DFT results

Compound & Symmetry & Case & Method & Remark & ΔEf [eV/atom] & experiment \\
\hline
monoclinic ordered GaSe₀.₂₅S₀.₇₅ & Cm & - & r²SCAN+rVV10 & doubtful: it includes the strain energy of another functional's geometry & -0.77 & - \\
Cr3Mo3Si2 & R32 & - & LDA & doubtful: it includes the strain energy of another functional's geometry & -0.28 & - \\
Ca4Li5Al3 & P2/m & - & PBEsol & - & -0.14 & - \\
spinel CdIn2O4 & Fd-3m & - & SevenNet-l3i5 (machine-learned potential) & - & -1.46 & - \\
chalcopyrite MgSiN₂ & - & - & PBEsol & - & -1.28 & - \\
NbP & I41md & - & RPBE & doubtful: it includes the strain energy of another functional's geometry & -1.00 & - \\
ZrTiO4 & I41/a & - & SevenNet-l3i5 (machine-learned potential) & - & -3.17 & ZrTiO4 (orthorhombic alpha-PbO2 type, disordered, Pbcn): formation enthalpy -2015 kJ/mol (powder, 298 K, oxide-melt solution calorimetry with tabulated oxide enthalpies) \\
hexagonal NiCu₉ & P6̄m2 & - & WC & doubtful: it includes the strain energy of another functional's geometry & 0.01 & - \\
monoclinic FeAs₄ & C2/c & - & r2SCAN & doubtful: it includes the strain energy of another functional's geometry & -0.08 & - \\
orthorhombic TiVGe₂Si₂ & F222 & - & PET-MAD-S 1.6 (machine-learned potential) & - & -0.35 & - \\
orthorhombic Al₅InGa₂N₆As₂ & Imm2 & - & PET-OMat-S (machine-learned potential) & - & -0.60 & - \\
PtS2 & P-3m1 & sheet, 1 layer & PBE+D3(BJ) & - & -0.33 & - \\